DFT results

Calculations on BiScF6 (R-3) with DFT (r2SCAN) (remark: doubtful) yield an average electron effective mass of 1.09 m0.
With Stillinger-Weber (force field), we obtain for CdZn2S3 (P3m1) (+2.4% biaxial strain in the (11-20) plane) an atomic volume of 21.9 Å^3/atom.
Calculations on Zr3RhPd2Al3 (P-62m) with DFT (r2SCAN) yield a formation enthalpy of -0.84 eV/atom.
With optB88-vdW, we obtain for Rb2K2SeS (Pmn21) (remark: doubtful: it includes the strain energy of another functional's geometry) a formation enthalpy of -1.24 eV/atom.
With rVV10, we obtain for HfS2Br2 (P-1) an atomic volume of 26.3 Å^3/atom.
With hybrid DFT (HSE06), we obtain for Mn3ZnS2Te2 (Pm) (+3.6% shear strain between [001] and [010]) a computed bandgap energy of 2.15 eV.
With PET-OMAD-S (machine-learned potential), we obtain for GaB2NAs2 (P3m1) an atomic volume of 13.0 Å^3/atom.
Experiment gives unstrained SrCl2 (Fm-3m) a volume of 28.30 Å³/atom (diffraction). Calculations on cubic SrCl2 (-1.2% biaxial strain in the (111) plane) with DFT (r2SCAN) yield an atomic volume of 28.2 Å^3/atom.